Computed values

## GeSb2Se2Te2 (space group Imm2)
PET-MAD-S 1.6 (machine-learned potential) results
remark: without LO-TO splitting
top zone-centre optical mode: 223 1/cm

## NaMg4LaAs4 (space group P2/m)
DFT-PBEsol results
heat of formation: -0.83 eV/atom

## potassium germanium iodide (space group R3m)
DFT-PBEsol results
V/N: 39.6 Å³/atom

## niobium phosphide (space group I41md)
DFT-PBE results
remark: doubtful
second-order elastic constant C44: 92.01 GPa
polycrystalline Poisson's ratio ν (Hill average): 0.271
polycrystalline longitudinal elastic wave velocity v_l: 7.087 km s⁻¹
isotropic aggregate V_S: 3.971 km s⁻¹
θ_D^el: 522.3 K
lab value: C44 109 GPa (tetragonal non-centrosymmetric, single crystal, 77 K, ultrasound pulse-echo)

## PtCoO2 (space group R-3m), -1.5% uniaxial strain parallel to [11-20]
DFT-r2SCAN results
V/N: 10.2 Å³/atom

## PbSiCSn (space group Cm)
DFT-r2SCAN results
remark: doubtful: it includes the strain energy of another functional's geometry
heat of formation: 0.44 eV/atom

## zinc orthovanadate (space group Cmce), +2.4% biaxial (100) strain at constant perpendicular cell length
DFT-r2SCAN results
remark: doubtful
m_e*: 3.23 m_0

## Cd2HgTe3 (space group I-4m2), (001) biaxial strain, ε = -0.8%
DFT-PBEsol results
strain energy: 0.624 meV/atom
average in-plane normal stress (+ tensile, − compressive): -0.327 GPa

## L10 NiFe (space group P4/mmm)
EAM (force field) results
V/N: 10.3 Å³/atom
lab value: volume 11.49 Å³/atom (diffraction)

## TaNbC2 (space group P3m1), on the lattice of TaNbN2
DFT-PBEsol results
D(E) averaged from about 0.2 eV below to about 0.2 eV above E_F: 0.673 states/eV per atom
Fermi velocity averaged over the Fermi surface: 4.048 10⁵ m/s

## Li2Ga2Se3S (space group Cm), -1% biaxial strain in the (001) plane
PET-MAD-S 1.6 (machine-learned potential) results
strain energy: 0.812 meV/atom
average in-plane normal stress (+ tensile, − compressive): -0.581 GPa

## CaLi2Si2 (space group I4/mmm), under 6 GPa pressure
BLYP results
D(E) averaged from about 0.2 eV below to about 0.2 eV above E_F: 0.281 states/eV per atom